First-principles data

Crystal, Symmetry, Case, Functional, Remark, Result, observed
CeLiGe, No. 194, -, HISS, "doubtful: the run may have ended in a false, metastable or unconverged electronic or spin state", density of electronic states g(E) within roughly 0.2 eV on either side of the Fermi level 1.005 states/eV per atom; DOS spin polarization near EF 93.61 %; largest single-site spin moment (m_max) 0.923 μ_B, -
KNaGe2H6, No. 6, -, PET-OMat-S (machine-learned potential), doubtful: it relaxed to a cell whose proportions differ from the given one's by over 8%, average volume per atom 17.6 A^3/atom, -
KGeTaO5, No. 15, -, DFT (r2SCAN), -, average volume per atom 13.7 A^3/atom, KGeTaO5 (Pna21): volume = 15.31 Å³/atom (diffraction)
CsRb3Pd2H8, No. 81, -, DFT (PBEsol), -, static k value 6.2, -
W2Rh3Zn, P4/mmm, -, MS2, -, average volume per atom 13.9 A^3/atom, -
AuCNS, No. 160, -, rev-vdW-DF2, -, average volume per atom 21.1 A^3/atom, -
CaMg2As2, No. 164, -, DFT (PBEsol), -, C33 88.24 GPa; C44 42.12 GPa; Poisson's ratio νH in the Hill approximation 0.212; longitudinal sound velocity vl (polycrystalline) 5.494 km/s; transverse acoustic velocity vT in polycrystalline form 3.321 km/s; θD^el 384.6 K, -
Ti2SnGeO8, No. 65, -, hybrid DFT (HSE06), -, calculated minimum direct band gap 3.143 eV, -
A15 V3Pt, Pm-3n, -0.75% uniaxial strain along [110], DFT (r2SCAN), -, density of electronic states g(E) within roughly 0.2 eV on either side of the Fermi level 1.365 states/eV per atom; strain energy per atom 0.593 meV per atom; longitudinal stress in uniaxial tension (+) or compression (−) -1.983 GPa, -
SrCd4, No. 139, -, DFT (LDA), -, calculated energy band gap 0.00 eV, -
Ta2Nb2CN, P-3m1, -, PET-MAD-S 1.6 (machine-learned potential), without LO-TO splitting, maximum zone-center phonon frequency (no LO-TO splitting) 606 cm⁻¹, -
Lu3InS6, No. 146, -, DFT (PBEsol), -, ΔEf -1.66 eV/atom, -
TiGeSi, Cmmm, on the lattice of WGeSi, HISS+SOC, -, density of electronic states g(E) within roughly 0.2 eV on either side of the Fermi level 0.571 states/eV per atom, -
Ca2Pd3Sn2, No. 160, -, PET-OMAD-S (machine-learned potential), -, average volume per atom 20.7 A^3/atom, -
2H-carborundum, -, "+2.4% biaxial strain in the (11-20) plane, other dimensions held", DFT (PBEsol), -, strain energy per atom 20.65 meV per atom; half-trace of the in-plane stress tensor (compression negative) 12.72 GPa, -
SnGeSi, No. 156, -, DFT (LDA), without LO-TO splitting, maximum zone-center phonon frequency (no LO-TO splitting) 411 cm⁻¹, -
IrRh7, No. 225, -, DFT (r2SCAN), -, density of electronic states g(E) within roughly 0.2 eV on either side of the Fermi level 1.266 states/eV per atom, -
Cs2SnBr2Cl2I2, Fmmm, -, DFT (r2SCAN), doubtful, hole effective mass (harmonic mean over directions) 0.999 mₑ, -
Mg2Sc2Ni, No. 69, -, HSE12s, "doubtful: the k-mesh, or the interpolation on it, may be too coarse", average volume per atom 20.5 A^3/atom, -
CsLiZnS2, I-4m2, -, AFQMC, -, cohesive energy Ec 3.319 eV/atom, -
Hg2PdCu3, No. 164, -, PET-OMat-S (machine-learned potential), -, G_VRH 14.58 GPa; Young's modulus E in the Hill approximation 41.92 GPa; largest normal-mode wavenumber at the simulation cell's Brillouin-zone center 164.9 cm⁻¹; formation energy referenced to the Pm-3m phases of PdCu and HgCu -20.59 meV per atom; Poisson's ratio νH in the Hill approximation 0.438; longitudinal sound velocity vl (polycrystalline) 3.252 km/s, -
TaRhCoZn, No. 119, at 20 GPa, BEEF-vdW, -, lowest zone-center optical phonon frequency (negative if imaginary) 163.7 cm⁻¹, -
MnIrGa, No. 107, -, DFT (PBEsol), not the ground state, D_calc 13.56 g/cm³; mean NN distance 2.543 Å; length of lattice vector a 2.716 Å; unit cell dimension c 10.52 Å; average distance from the Ir site to its 14 nearest neighbors 2.767 Å, -
Hf2ZrVZn2Ga2, C222, -, optB88-vdW, -, density of electronic states g(E) within roughly 0.4 eV on either side of the Fermi level 0.704 states/eV per atom, -